Calculated properties

HfZn2SiO6 in No. 146 | GGA-PBE | volume 10.5 Å³ per atom
NbHf2ZrN4 in No. 65, +2.4% uniaxial deformation along [010] | MACE-MPA-0 (machine-learned potential) | volume 11.8 Å³ per atom
SnCuO2 in No. 99 | rVV10 | volume 16.1 Å³ per atom
Zr2Ti3N5 in R-3m, +2% uniaxial strain along [1-100] | PET-OMat-S (machine-learned potential) | volume 10.7 Å³ per atom
AlGa2P2As in No. 156 | MACE-MPA-0 (machine-learned potential) | volume 21.7 Å³ per atom
hcp Cu | GFN1-xTB (tight binding) | volume 14.0 Å³ per atom [observed: Cu (Fm-3m): volume 11.81 Å³/atom (diffraction)]
half-Heusler SnAuSc in No. 216 | GGA-PBE | volume 23.0 Å³ per atom [observed: volume 22.04 Å³/atom (diffraction)]
CaN2 in No. 139 | PET-OMAD-S (machine-learned potential) | volume 12.4 Å³ per atom
Ga4SeS3 in P3m1, +1% biaxial strain in the (0001) plane | r2SCAN+D3(BJ) | volume 22.7 Å³ per atom
hcp V | SevenNet-0 (machine-learned potential) | volume 13.8 Å³ per atom [observed: V (Im-3m): volume 13.89 Å³/atom (diffraction)]
C15 Al2Y, under biaxial strain of +1.5% in the (001) plane | GGA-PBEsol | volume 20.3 Å³ per atom
CuAl5Ru in No. 187 | GGA-PBE | volume 15.2 Å³ per atom